PET-OMat-S (machine-learned potential) gives PbGeSSe (Pmm2) (remark: without LO-TO splitting) a highest zone-center phonon frequency of 229 cm⁻¹.
PET-OMat-S+D3(BJ) (machine-learned potential) gives Al$_3$As$_2$Sb (P3m1) (biaxial ε$_∥$ = -4.5%, (11-20) plane) (remark: without LO-TO splitting) a highest zone-center phonon frequency of 396 cm⁻¹.
GGA-PBEsol predicts that tetragonal BaTiO$_3$ (P4mm) (biaxial ε$_∥$ = -1%, (001) plane) (remark: without LO-TO splitting) has a highest zone-center phonon frequency of 532 cm⁻¹. When unstrained BaTiO3 (P4mm) is measured, the highest zone-centre phonon is 519 cm⁻¹ (polycrystal, Raman).
rVV10 gives Ge$_2$As$_2$Te$_5$ (P-3m1) (+2.4% (0001) biaxial strain, out-of-plane dimension fixed) (remark: without LO-TO splitting) a highest zone-center phonon frequency of 166 cm⁻¹.
GGA-PBEsol predicts that ordered Sr$_{0.5}$Ca$_{0.5}$SnO$_3$ (Fm-3m) (remark: without LO-TO splitting) has a highest zone-center phonon frequency of 833 cm⁻¹.
PET-OMat-S+D3(BJ) (machine-learned potential) gives ordered YSc$_{0.5}$In$_{0.5}$N$_2$ (R3m) (remark: without LO-TO splitting) a highest zone-center phonon frequency of 592 cm⁻¹.
GGA-PBE gives GaPSe$_4$ (I-4) (biaxial ε$_∥$ = -3.6%, (001) plane) (remark: without LO-TO splitting) a highest zone-center phonon frequency of 402 cm⁻¹.
GGA-PBEsol gives LuAgV$_4$O$_{12}$ (P-1) (remark: without LO-TO splitting) a highest zone-center phonon frequency of 978 cm⁻¹.
PET-OMat-S (machine-learned potential) gives Zn2BVO6 (R3) (remark: without LO-TO splitting) a highest zone-center phonon frequency of 1088 cm⁻¹.
SevenNet-l3i5 (machine-learned potential) predicts that Fe$_2$CoNi (Pmma) (remark: without LO-TO splitting) has a highest zone-center phonon frequency of 272 cm⁻¹.
PBE+D3(BJ) gives AuBr (P42/ncm) (-4.5% uniaxial strain along [100], other dimensions held) (remark: without LO-TO splitting) a highest zone-center phonon frequency of 242 cm⁻¹.
SevenNet-l3i5 (machine-learned potential) gives AuCo2Sn (P-6m2) (remark: without LO-TO splitting) a highest zone-center phonon frequency of 213 cm⁻¹.
GGA-PBEsol gives AgCu$_3$O$_2$ (R-3m) (under an applied pressure of 16 GPa) (remark: without LO-TO splitting) a highest zone-center phonon frequency of 736 cm⁻¹.
SevenNet-l3i5 (machine-learned potential) gives YSc4Al2N7 (I4mm) (remark: without LO-TO splitting) a highest zone-center phonon frequency of 780 cm⁻¹.
Stillinger-Weber (force field) gives Cd3Hg2S3Se2 (R3m) (remark: without LO-TO splitting) a highest zone-center phonon frequency of 368 cm⁻¹.
PET-OMat-S (machine-learned potential) gives Zr4In2BO (P-3m1) (remark: without LO-TO splitting) a highest zone-center phonon frequency of 538 cm⁻¹.
PET-OMat-S (machine-learned potential) gives a nanosheet of CdBrI (biaxial in-plane strain ε = +1.6%) (remark: without LO-TO splitting) a highest zone-center phonon frequency of 146 cm⁻¹.
SevenNet-0 (machine-learned potential) gives a nanosheet of ordered MoTe$_{1.5}$S$_{0.5}$ (biaxial in-plane strain ε = +2.4%) (remark: without LO-TO splitting) a highest zone-center phonon frequency of 298 cm⁻¹.
MACE-MPA-0 (machine-learned potential) gives ScInN2 (R-3m) (-1.5% uniaxial strain along [0001]) (remark: without LO-TO splitting) a highest zone-center phonon frequency of 500 cm⁻¹.
GGA-PBEsol predicts that KNbH$_3$ (Pm-3m) (+2% (111) biaxial strain, out-of-plane dimension fixed) (remark: without LO-TO splitting) has a highest zone-center phonon frequency of 1327 cm⁻¹.
SevenNet-l3i5 (machine-learned potential) gives half-Heusler TaFeSb (F-43m) (remark: without LO-TO splitting) a highest zone-center phonon frequency of 207 cm⁻¹.
PET-OMAD-S (machine-learned potential) predicts that β-tin Si (I41/amd) (+1% biaxial strain in the (001) plane) (remark: without LO-TO splitting) has a highest zone-center phonon frequency of 322 cm⁻¹. In experiments on unstrained Si (diamond cubic, Fd-3m), the highest zone-centre phonon is 520.4 cm⁻¹ (Raman spectroscopy).
GGA-PBE predicts that ordered Ta$_{0.5}$Nb$_{0.5}$C (P-6m2) (under an applied pressure of 5 GPa) (remark: without LO-TO splitting) has a highest zone-center phonon frequency of 694 cm⁻¹.
PBE+D3 predicts that LiF (Fm-3m) (remark: without LO-TO splitting) has a highest zone-center phonon frequency of 308 cm⁻¹. As measured, LiF (Fm-3m) has a highest zone-centre phonon of 305.2 cm⁻¹.